Calculated properties

| formula | symmetry | system | method | remark | result | experimental value |
|---|---|---|---|---|---|---|
| hexagonal nickel nitride | P6_322, No. 182 | ε_biax = -1% in the (0001) plane | PET-OMat-S (machine-learned potential) | - | ΔE vs. the undeformed cell 1.556 meV per atom; average in-plane normal stress (+ tensile, − compressive) -2.557 GPa | - |
| TiAl | R-3m | - | r²SCAN | - | volume per atom 16.6 Å3/atom | - |
| rhombohedral tellurium trioxide | R-3c, No. 167 | - | GGA-PBE | - | cell length a 5.050 Å; c-axis length 13.23 Å; D_calc 5.988 g/cm³; avg. NN distance rNN 1.952 Å | a = 4.901, c = 13.03 Å (powder X-ray diffraction), density = 5.1 g/cm³ |
| orthorhombic magnesium manganite | Fddd, No. 70 | - | MACE-MPA-0 (machine-learned potential) | doubtful | volume per atom 11.6 Å3/atom | MgMn2O4 (I41/amd): volume = 10.88 Å³/atom (diffraction) |
| tetragonal lutetium nickel borocarbide | I4/mmm, No. 139 | -0.75% strain applied along the [110] axis | rev-vdW-DF2 | - | DOS within ~0.2 eV of EF 0.485 states/eV per atom | - |
| simple cubic bismuth | - | - | GGA-PBEsol | - | volume per atom 33.5 Å3/atom | Bi (R-3m): volume = 35.07 Å³/atom (78 K, diffraction) |
| GeTiO4 | P63mc | - | GGA-PBEsol | - | volume per atom 22.6 Å3/atom | - |
| trigonal tin dioxide | P3_221, No. 154 | - | GGA-PBE | - | calculated bandgap energy 1.84 eV | SnO2 (tetragonal): band gap = 3.6 eV (bulk value) |
| tetragonal calcium ferrite | I4_1/amd, No. 141 | - | GGA-PBEsol | - | E_form -1.72 eV/atom | CaFe2O4 (Pnma): formation enthalpy = -363.37 kcal/mol (298 K) |
| niobium disulfide | - | 2D sheet | r2SCAN+rVV10 | - | work function φ 6.23 eV | - |
| orthorhombic antimony sulfobromide | Pnma, No. 62 | - | PBE+D3(BJ) | - | lowest zone-center optical phonon frequency (negative if imaginary) 29.98 1/cm | - |
| orthorhombic ordered Ta0.5Nb0.5P | Imm2, No. 44 | ε_biax = -2% in the (001) plane | GGA-PBE | - | cell length a 3.265 Å; lattice parameter b 3.280 Å; c-axis length 11.66 Å; D_calc 8.929 g/cm³; avg. NN distance rNN 2.516 Å; distance from tantalum to the closest atom in its first coordination shell 2.518 Å | - |
| ZrGe3O8 | C222 | -0.5% biaxial strain in the (001) plane | GGA-PBE | - | maximum first-shell Ge–neighbour separation r_max 1.998 Å; out-of-plane strain normal to (001) 0.514 % | - |
| rhombohedral Al2NP | R3m, No. 160 | ordered Pm structure with 50% unlike-atom pairs | AM05 | - | calculated bandgap energy 0.00 eV | - |
| B2 ScAl | Pm-3m | - | GGA-PBEsol | - | volume per atom 18.7 Å3/atom | - |
| moissanite-6H (silicon carbide) | - | +1.5% strain applied along the [0001] axis | PET-OMat-S (machine-learned potential) | - | volume per atom 10.6 Å3/atom | unstrained SiC (6-layer polytype, P63mc): volume = 10.36 Å³/atom (diffraction) |
| rhombohedral copper aluminum disulfide | R3m, No. 160 | - | GGA-PBE | - | D_calc 3.355 g/cm³; avg. NN distance rNN 2.251 Å; cell length a 3.808 Å; c-axis length 18.28 Å; Al-site bond distance averaged over the first neighbor shell 2.178 Å | CuAlS2 (chalcopyrite, I-42d): density = 3.47 g/cm³ |
| Al2B3N5 | C2 | - | PBE0 | - | calculated Eg (direct) 5.872 eV | - |
| hexagonal NbSSe | P-6m2, No. 187 | ordered P-6m2 structure with 5% unlike-atom pairs | PBE+D3(BJ) | doubtful | DOS within ~0.4 eV of EF 0.701 states/eV per atom | - |
| hexagonal TaWS4 | P-6m2, No. 187 | ε_biax = -1% in the (0001) plane | PBE+D3(BJ) | - | cell length a 3.195 Å; c-axis length 12.06 Å; D_calc 7.678 g/cm³; avg. NN distance rNN 2.429 Å; distance from tungsten to the closest atom in its first coordination shell 2.415 Å; maximum first-shell W–neighbour separation r_max 2.415 Å | - |
| B2 AlRu | Pm-3m, No. 221 | - | GGA-PBEsol | - | cell length a 2.976 Å; D_calc 8.066 g/cm³; avg. NN distance rNN 2.577 Å; distance from ruthenium to the closest atom in its first coordination shell 2.577 Å; maximum first-shell Ru–neighbour separation r_max 2.577 Å | a = 2.992 Å (quoted from Fleischer et al.), density = 7.95 g/cm³ (B2) |
| cubic CSiO4 | F-43m, No. 216 | - | MACE-MPA-0 (machine-learned potential) | without LO-TO splitting | highest Γ-point phonon frequency 1299 1/cm | - |
| rhombohedral ordered In0.5Al1.5O3 | R3, No. 146 | - | GGA-PBEsol | - | D_calc 5.111 g/cm³; avg. NN distance rNN 1.898 Å; cell length a 4.965 Å; c-axis length 13.32 Å; In-site bond length averaged over the 6 nearest neighbours 2.174 Å | - |
| tetragonal Hf2ZrMoN4 | P4mm, No. 99 | - | GGA-PBEsol | - | volume per atom 11.1 Å3/atom | - |
| Mn2CoNi | Pmmm | at 4 GPa | PW91 | - | DOS within ~0.4 eV of EF 1.264 states/eV per atom; maximum site-projected spin moment 2.304 μB | - |
| tetragonal TaWO4 | I-4m2, No. 119 | - | rev-vdW-DF2 | - | E_form -2.37 eV/atom | - |
| hexagonal AlC | P6_3/mmc, No. 194 | - | BLYP | - | volume per atom 12.1 Å3/atom | - |
| hexagonal NbWTe4 | P-6m2, No. 187 | - | r²SCAN | - | DOS within ~0.2 eV of EF 0.523 states/eV per atom | - |
| hexagonal VCoSn | P-62c, No. 190 | - | GGA-PBE | - | maximum site-projected spin moment 0.050 μB | - |
| trigonal TiCrAlC | P-3m1, No. 164 | ordered P3m1 structure with 17% unlike-atom pairs | GGA-PBEsol | - | volume per atom 12.1 Å3/atom | - |
| TiInN2 | P4/mmm | on the lattice of HfTiN2 | RPBE | - | DOS at the Fermi level 0.412 states/eV per atom; average vF 4.520 10⁵ m/s | - |
| orthorhombic HfZr2TiSi8 | Amm2, No. 38 | - | MACE-MPA-0 (machine-learned potential) | - | bulk modulus K 143 GPa | - |